tantalum nitride [P63/mmc], in the MoN lattice by RPBE -> density of states N(E) averaged over approximately E_F ± 0.2 eV 0.284 states/eV per atom
W4Mo [C2/m], +0.8% biaxial strain in the (100) plane by PBEsol -> density of states N(E) averaged over approximately E_F ± 0.2 eV 0.496 states/eV per atom, ΔE vs. the undeformed cell 3.230 meV/atom, mean biaxial stress (tension positive) 4.256 GPa
tellurium [Pm-3m], (001) in-plane biaxial strain of +1% by PBE -> density of states N(E) averaged over approximately E_F ± 0.2 eV 0.583 states/eV per atom, average band velocity magnitude at E_F 15.19 10⁵ m/s, mean biaxial stress (tension positive) 1.056 GPa
Ti2Fe4SnC [P4/mmm] by PBEsol (remark: doubtful) -> density of states N(E) averaged over approximately E_F ± 0.2 eV 0.360 states/eV per atom
orthorhombic nickel germanide [Pnma], at a pressure of 3 GPa by PBEsol+SOC -> density of states N(E) averaged over approximately E_F ± 0.2 eV 0.286 states/eV per atom
bcc ruthenium by PBEsol -> density of states N(E) averaged over approximately E_F ± 0.2 eV 1.893 states/eV per atom, average band velocity magnitude at E_F 3.792 10⁵ m/s
Ni3Cu2Al5 [P4/mmm], +3% strain applied along the [110] axis by PBEsol (remark: doubtful: the k-mesh, or the interpolation on it, may be too coarse) -> density of states N(E) averaged over approximately E_F ± 0.2 eV 0.258 states/eV per atom
TiNb [I41/amd] by LDA -> density of states N(E) averaged over approximately E_F ± 0.2 eV 1.701 states/eV per atom
SnCdS2 [P4/mmm], in the SnGeS2 lattice by r2SCAN -> density of states N(E) averaged over approximately E_F ± 0.2 eV 0.159 states/eV per atom
CuVOTe [P4/nmm] by PBE -> density of states N(E) averaged over approximately E_F ± 0.2 eV 0.467 states/eV per atom, degree of spin polarisation around E_F 73.25 %, maximum site-projected spin moment 1.816 Bohr magnetons
rock-salt ZrN [Fm-3m] by PBE -> density of states N(E) averaged over approximately E_F ± 0.2 eV 0.342 states/eV per atom, average band velocity magnitude at E_F 9.986 10⁵ m/s, G_H 148.5 GPa, E_VRH 371.9 GPa, stiffness matrix element C11 533.7 GPa, stiffness matrix element C12 108.6 GPa [lab value: shear modulus = 157 GPa (cubic rocksalt), Young's modulus = 510 GPa (fcc), C11 = 471 GPa (rock salt), C12 = 88 GPa (295 K, neutron scattering)]
NbReSi4 [C2/m], +1.6% biaxial strain in the (001) plane by PBE -> density of states N(E) averaged over approximately E_F ± 0.2 eV 0.208 states/eV per atom, ΔE vs. the undeformed cell 9.465 meV/atom, mean biaxial stress (tension positive) 6.755 GPa
Ir2Se3Te [P3m1] by PBE -> density of states N(E) averaged over approximately E_F ± 0.2 eV 0.714 states/eV per atom
rock-salt SiC [Fm-3m] by PBE+D3(BJ) -> density of states N(E) averaged over approximately E_F ± 0.2 eV 0.132 states/eV per atom
cobalt aluminide [Pmm2], Pmm2 starting configuration by LDA -> density of states N(E) averaged over approximately E_F ± 0.2 eV 0.966 states/eV per atom, degree of spin polarisation around E_F -42.35 %, maximum site-projected spin moment 1.055 Bohr magnetons
HfNbO4 [P-4m2], in the HfTiO4 lattice by PBE -> density of states N(E) averaged over approximately E_F ± 0.2 eV 0.683 states/eV per atom
CuZr [Cm], (010) in-plane biaxial strain of -1.5% by revPBE -> density of states N(E) averaged over approximately E_F ± 0.2 eV 0.989 states/eV per atom
MoSi3C4 [P3m1], strained +3% in shear between [11-20] and [1-100] by PBEsol -> density of states N(E) averaged over approximately E_F ± 0.2 eV 0.271 states/eV per atom, ΔE vs. the undeformed cell 3.576 meV/atom, shearing stress (τ) 3.711 GPa
TaAl2 [P6222] by RPBE -> density of states N(E) averaged over approximately E_F ± 0.2 eV 0.690 states/eV per atom
D03 Fe3Ni by LDA -> density of states N(E) averaged over approximately E_F ± 0.2 eV 1.234 states/eV per atom, average band velocity magnitude at E_F 1.983 10⁵ m/s, degree of spin polarisation around E_F -61.91 %, maximum site-projected spin moment 2.608 Bohr magnetons
Ni3Zn3GaSb [Amm2], at a pressure of 4 GPa by LDA -> density of states N(E) averaged over approximately E_F ± 0.2 eV 0.387 states/eV per atom
TiMoTe4 [P-6m2], -1% strain applied along the [1-100] axis by rev-vdW-DF2 -> density of states N(E) averaged over approximately E_F ± 0.2 eV 0.347 states/eV per atom, ΔE vs. the undeformed cell 0.661 meV/atom, σ (uniaxial, tension positive) -0.695 GPa
FeCo2NiB2 [Cm] by LAK -> density of states N(E) averaged over approximately E_F ± 0.2 eV 0.559 states/eV per atom, degree of spin polarisation around E_F -60.10 %, maximum site-projected spin moment 2.670 Bohr magnetons
NiAg2Al3 [P4/mmm], +1.5% biaxial strain in the (001) plane, other dimensions held by revTPSS -> density of states N(E) averaged over approximately E_F ± 0.2 eV 0.296 states/eV per atom